Simulation summary

compound, space group, case, method, remark, result, measured
Sc5AsS4, Immm, -, r2SCAN, -, lattice constant a 3.730 Å; b lattice parameter 5.262 Å; cell length c 18.60 Å; calculated density 3.893 g/cc; average nearest-neighbour interatomic distance 2.620 Å, -
tantalum niobium vanadium nitride (TaNbVN3), P3m1, +1.5% biaxial strain in the (0001) plane, r2SCAN, -, lattice constant a 2.934 Å; cell length c 8.366 Å; calculated density 9.764 g/cc; average nearest-neighbour interatomic distance 2.178 Å; distance from nitrogen to the closest atom in its first coordination shell 2.133 Å; longest center-to-vertex distance in the N coordination polyhedron 2.234 Å, -
CO2, P4_2/mnm, at 1 GPa, r2SCAN+rVV10, doubtful, lattice constant a 4.066 Å; ΔV/V -7.016 %, -
Ti7C2N5, C2/m, at 8 GPa, r2SCAN, -, lattice constant a 9.912 Å; b lattice parameter 2.990 Å; cell length c 8.973 Å; calculated density 5.387 g/cc; average nearest-neighbour interatomic distance 2.098 Å; distance from nitrogen to the closest atom in its first coordination shell 2.094 Å, -
Nb3B4, Immm, -, r2SCAN, -, lattice constant a 3.144 Å; b lattice parameter 3.301 Å; cell length c 14.10 Å; calculated density 7.309 g/cc; average nearest-neighbour interatomic distance 2.071 Å, "a = 3.137, b = 3.305, c = 14.82 Å (diffraction, on the paper's own axes), density = 7.3 g/cm³"
Sr2ZnPAs, Cmc2_1, at 4 GPa, r2SCAN, -, lattice constant a 4.186 Å; b lattice parameter 15.82 Å; cell length c 7.396 Å; calculated density 4.697 g/cc; average nearest-neighbour interatomic distance 2.673 Å; average As-site bond length (8 nearest neighbors) 2.981 Å, -
Mo2WPt6Cu3 intermetallic, Cmmm, -2% biaxial strain in the (001) plane, r2SCAN, -, lattice constant a 3.837 Å; b lattice parameter 11.49 Å; cell length c 7.654 Å; calculated density 17.10 g/cc; average nearest-neighbour interatomic distance 2.680 Å; distance from tungsten to the closest atom in its first coordination shell 2.716 Å, -
VSn3S7Se, P3m1, -, rVV10, -, lattice constant a 3.687 Å; cell length c 23.13 Å; calculated density 4.333 g/cc; average nearest-neighbour interatomic distance 2.583 Å, -
Cd5Zn3Se6Te2, R3m, -, r2SCAN, -, lattice constant a 4.274 Å; cell length c 84.86 Å; calculated density 5.518 g/cc; average nearest-neighbour interatomic distance 2.592 Å, -
Hf3GeO, Cmcm, -2.4% uniaxial strain along [100], r2SCAN, -, lattice constant a 3.384 Å; b lattice parameter 11.10 Å; cell length c 8.455 Å; calculated density 13.06 g/cc; average nearest-neighbour interatomic distance 2.353 Å; distance from germanium to the closest atom in its first coordination shell 2.684 Å, -
calcium titanium oxide (Ca2Ti2O5), P4/mmm, -, r2SCAN, -, lattice constant a 3.874 Å; cell length c 7.250 Å; calculated density 3.905 g/cc; average nearest-neighbour interatomic distance 2.091 Å, -
calcium tin telluride (Ca4SnTe5), I4/mmm, at 3 GPa, r2SCAN, -, lattice constant a 4.421 Å; cell length c 31.35 Å; calculated density 4.970 g/cc; average nearest-neighbour interatomic distance 3.125 Å; distance from tellurium to the closest atom in its first coordination shell 3.124 Å; longest center-to-vertex distance in the Te coordination polyhedron 3.143 Å, -
Sn2Si5C6Ge, R3m, at 7.5 GPa, r2SCAN, -, lattice constant a 3.245 Å; cell length c 57.97 Å; calculated density 4.925 g/cc; average nearest-neighbour interatomic distance 1.930 Å; distance from carbon to the closest atom in its first coordination shell 1.802 Å; longest center-to-vertex distance in the C coordination polyhedron 2.179 Å, -
Ge3Si3N8, R3, -, PBEsol, -, lattice constant a 9.377 Å; cell length c 5.758 Å; calculated density 4.706 g/cc; average nearest-neighbour interatomic distance 1.766 Å; distance from nitrogen to the closest atom in its first coordination shell 1.735 Å; longest center-to-vertex distance in the N coordination polyhedron 1.859 Å, -
NbW2Mo3Co7 intermetallic, R3m, -3.6% biaxial strain in the (0001) plane, r2SCAN, -, lattice constant a 4.592 Å; cell length c 27.02 Å; calculated density 11.72 g/cc; average nearest-neighbour interatomic distance 2.454 Å; distance from molybdenum to the closest atom in its first coordination shell 2.657 Å; relative change in the (0001) interplanar spacing 4.841 %, -
Sr2Ga2Bi intermetallic, Cmmm, +2% biaxial strain in the (001) plane, r2SCAN, -, lattice constant a 4.397 Å; b lattice parameter 15.21 Å; cell length c 4.504 Å; calculated density 5.772 g/cc; average nearest-neighbour interatomic distance 3.008 Å; distance from bismuth to the closest atom in its first coordination shell 3.198 Å, -